Computed values

## Al3NP2 (P3m1)
GGA-PBEsol results
elastic stiffness constant C44: 41.91 GPa
ν_VRH: 0.299
Vickers hardness predicted by an empirical model: 7.163 GPa
polycrystalline longitudinal elastic wave velocity vl: 8.014 km/s
shear sound speed (polycrystalline): 4.288 km/s
Debye temperature from elastic constants: 556.4 K

## α-Ta, -0.5% biaxial strain in the (001) plane
GGA-PBE results
V/N: 18.2 Å³ per atom
experiment: unstrained Ta (Im-3m): volume = 18.06 Å³/atom (diffraction)

## α-MgH₂ (P4₂/mnm)
LAK results
calculated Eg: 4.68 eV

## alpha-Ti, -3.6% biaxial strain in the (0001) plane, other dimensions held
GGA-PBEsol results
remark: without LO-TO splitting
highest optical phonon frequency at Γ: 234 cm-1

## Sc₃InB (Pm3̄m), on the lattice of Sc3InN
GGA-PBEsol results
bulk resistivity at room temperature: 84.3 μΩ cm

## LiPbF₃ (Pm3̄m)
LDA results
calculated minimum vertical band gap: 3.672 eV

## CrB-type CaSi, at 6 GPa
GGA-PBE results
V/N: 21.7 Å³ per atom
experiment: CaSi (Cmcm) at ambient pressure: volume = 24.22 Å³/atom (diffraction)

## fluorite-type AuGa₂, +3% biaxial strain in the (001) plane
PET-OMat-S (machine-learned potential) results
V/N: 20.1 Å³ per atom
experiment: unstrained AuGa2 (Fm-3m): volume = 18.57 Å³/atom (diffraction)

## rock-salt SrTe (Fm-3m), +3.6% biaxial strain in the (111) plane
LDA results
V/N: 35.9 Å³ per atom

## ε-FeSi (P2₁3)
HSE06 results
remark: doubtful: the step to a band edge, which was taken from another method's bands, may not hold here
calculated Eg: 1.41 eV
experiment: band gap = 0.06 eV (ε, B20)

## HfNbN₂ (P6̄m2)
r²SCAN results
calculated Eg: 0.00 eV

## body-centered cubic Nb, -0.75% biaxial strain in the (001) plane
optB86b-vdW results
density of states within about 0.2 eV of the Fermi energy: 1.494 states/eV per atom
Fermi velocity averaged over the Fermi surface: 5.674 10⁵ m/s
direction-averaged Drude plasma frequency: 9.441 eV
in-plane Drude plasma frequency: 9.477 eV
c-axis Drude plasma frequency: 9.367 eV
orientation-averaged ρλ product: 3.818 10⁻¹⁶ Ω m²
experiment: unstrained Nb (Im-3m): plasma energy = 7.21 eV (from infrared Drude fit, optical), product of resistivity and mean free path = 3.72 10⁻¹⁶ Ω m² (the material constant of Mayadas et al.)